[r²SCAN] Al4Ni3CoMn4Si4 (space group P-43m, #215): volume per atom = 11.0 Å³ per atom
[GGA-PBE] LiGeSi (space group R3m, #160): volume per atom = 19.2 Å³ per atom
[r²SCAN] ZnMg2O3 (space group Immm, #71): volume per atom = 9.4 Å³ per atom
[GGA-PBE] Ni12Pt2Pd (space group C2/m, #12): volume per atom = 12.1 Å³ per atom
[GGA-PBE] Co2RuNi2Si10 (space group Imm2): volume per atom = 13.5 Å³ per atom
[GGA-PBEsol] SnFe3 (space group P6_3/mmc, #194): volume per atom = 13.2 Å³ per atom; vs experimental value: volume = 13.98 Å³/atom (diffraction)
[GGA-PBEsol] ZrSiC2 (space group P6_3mc, #186): volume per atom = 13.1 Å³ per atom
[GGA-PBEsol] GaTlPAs (space group P3m1, #156): volume per atom = 24.8 Å³ per atom
[PET-MAD-S 1.6+D3(BJ) (machine-learned potential)] LiAgBi2I8 (space group C2/m): volume per atom = 37.3 Å³ per atom
[r2SCAN+rVV10] In4AsPN2 (space group P-42m, #111): volume per atom = 20.6 Å³ per atom
[PET-OMat-S (machine-learned potential)] In2NAs (space group Pmc2_1, #26): volume per atom = 22.0 Å³ per atom
[GGA-PBE] GaSe (space group P6_3/mmc, #194): volume per atom = 21.4 Å³ per atom; vs experimental value: GaSe (P-6m2): volume = 24.14 Å³/atom (diffraction)